Calculated properties

Formula, Symmetry, experiment, Theory, Volume [Å^3/atom]
potassium bismuth disulfide, No. 164, "KBiS2 (R-3m): volume = 27.18 Å³/atom (293 K, diffraction)", hybrid DFT (HSE06), 27.5
Pb4SeTe3, No. 65, -, mBEEF, 33.1